Computed values

Calculations on trigonal HfSn2S6 [P-31m] with MACE-MPA-0+D3(BJ) (machine-learned potential) yield a bulk elastic modulus of 48 GPa.
Calculations on orthorhombic ZnAl2O4 [Cmcm] with GGA-PBEsol yield a bulk elastic modulus of 216 GPa. Measurements on ZnAl2O4 (gahnite, Fd-3m) find a bulk modulus of 201.7 GPa (powder, isothermal, third-order Birch-Murnaghan, unusually high K' = 7.62).
Calculations on HfTi3V8N4 [I4mm] with PET-OMat-S (machine-learned potential) yield a bulk elastic modulus of 197 GPa.
With r²SCAN, we obtain for rhombohedral K5AuAs2 [R-3m] a bulk elastic modulus of 21 GPa.
Calculations on cubic BaSrScFeO6 [F-43m] with MACE-MPA-0 (machine-learned potential) yield a bulk elastic modulus of 117 GPa.
Calculations on MnPtS4 [C2/m] with rev-vdW-DF2 yield a bulk elastic modulus of 45 GPa.
With PET-OMat-S (machine-learned potential), we obtain for hexagonal CuPd6Sb2 [P-62m] a bulk elastic modulus of 130 GPa.
With PET-OMat-S (machine-learned potential), we obtain for Nb2NiSb [P21/m] a bulk elastic modulus of 160 GPa.
Calculations on trigonal Nb3TeBr7 [P3m1] with SevenNet-l3i5+D3(BJ) (machine-learned potential) yield a bulk elastic modulus of 25 GPa.
With PET-OMat-S+D3(BJ) (machine-learned potential), we obtain for rhombohedral La2PbI2 [R-3m] a bulk elastic modulus of 21 GPa.
Calculations on monoclinic CoMoSe4 [P2/c] with GGA-PBEsol yield a bulk elastic modulus of 117 GPa.
Calculations on hexagonal PtAg5 [P-62m] with MACE-MPA-0 (machine-learned potential) yield a bulk elastic modulus of 102 GPa.
Calculations on hexagonal Ti2FeN [P63/mmc] with GGA-PBEsol yield a bulk elastic modulus of 187 GPa.
With GGA-PBEsol, we obtain for zircon-type YbVO4 a bulk elastic modulus of 153 GPa. In experiments on it, the bulk modulus is 141 GPa (powder, high-pressure X-ray diffraction in methanol-ethanol).
With GGA-PBEsol, we obtain for trigonal Zr3TaSn2 [P-3m1] a bulk elastic modulus of 130 GPa.
With GGA-PBEsol, we obtain for VPd3 [P63/mmc] a bulk elastic modulus of 215 GPa. Experimentally, VPd3 (I4/mmm) has a bulk modulus of 180.3 GPa (ultrasonic sound velocities at 10 MHz).
With GGA-PBEsol, we obtain for RuPd3Ni2Si3 [Amm2] a bulk elastic modulus of 213 GPa.
With GGA-PBEsol, we obtain for hexagonal TlYbSe2 [P63/mmc] a bulk elastic modulus of 47 GPa.
With r²SCAN, we obtain for trigonal PdAuSn2 [P-3m1] (P = 2 GPa) a bulk elastic modulus of 114 GPa.
Calculations on orthorhombic Fe2B3 [Cmcm] with GGA-PBEsol yield a bulk elastic modulus of 288 GPa.
Calculations on ReB2 [P63/mmc] with r²SCAN yield a bulk elastic modulus of 340 GPa. In the lab, ReB2 (hexagonal ReB2 type, P63/mmc) shows a bulk modulus of 383 GPa (295 K, resonant ultrasound spectroscopy).
With r²SCAN, we obtain for tetragonal RbMgSb [P4/nmm] a bulk elastic modulus of 23 GPa.
With GGA-PBEsol, we obtain for MgCdZnSe3 [P63mc] a bulk elastic modulus of 54 GPa.
With LDA, we obtain for tetragonal ordered TaNiAl0.5In0.5 [P-4m2] a bulk elastic modulus of 179 GPa.